Computed values

half-Heusler YNiBi(100) slab, nonmagnetic calculation by GGA-PBEsol => γ_surf 1.3 J/m2
MgZn2Te3 in Cc by HSE => calculated band gap 2.5 eV
Ti4Sn in Imma by r²SCAN => max. atomic moment 1.11 μB, magnetization 0.00 T, magnitude of the spin polarization at the Fermi level 0.00 %, energy change from FM to the most stable non-FM ordering -15 meV per magnetic atom
Ba2Cr2Ti4O13 in C2/m by r2SCAN+U => max. atomic moment 2.35 μB, magnetization 0.00 T, energy change from FM to the most stable non-FM ordering -6 meV per magnetic atom
MgCu2-type SrAl2 in Fd-3m, (331) surface by r²SCAN => γ_surf 0.8 J/m2
Sc3ZnGa2 in P-3m1, (10-18) surface by r²SCAN => work function Φ 3.6 eV
Cu2MoO4 in Fddd by r2SCAN+U+rVV10 => net magnetic moment μ 0.0 Bohr magnetons per atom
YMnSi in Pnma by r²SCAN => energy of the lowest non-altermagnetic order relative to the lowest altermagnetic order -24.5 meV per magnetic atom
TiMn2Ga5 in I4/mmm, (001) surface by r²SCAN => γ_surf 1.4 J/m2
Rb2LiScF6 in Fm-3m by r²SCAN => bulk modulus B_0 47 GPa
Ra3Bi2O6 in I4/mmm by r²SCAN => net magnetic moment μ 0.0 Bohr magnetons per atom
La2Mn3Cu9Sb7 in P-6 by r²SCAN => calculated band gap 0.0 eV
LaMoO4(010) slab in C2/c by r²SCAN => ionization potential (IP) 3.9 eV
NbFeB3 in Cmcm by r²SCAN => formation enthalpy -0.5 eV/atom
TlSe-type thallium indium ditelluride by HSE => HSE06 bulk modulus 21 GPa, shear modulus calculated with the HSE06 hybrid functional 12 GPa, Young's modulus calculated with HSE06 31 GPa [observed: bulk modulus 19.4 GPa (tetragonal TlSe-type (B37), powder, high-pressure synchrotron XRD)]
In2Te2S in Imm2 by HSE => calculated band gap 1.8 eV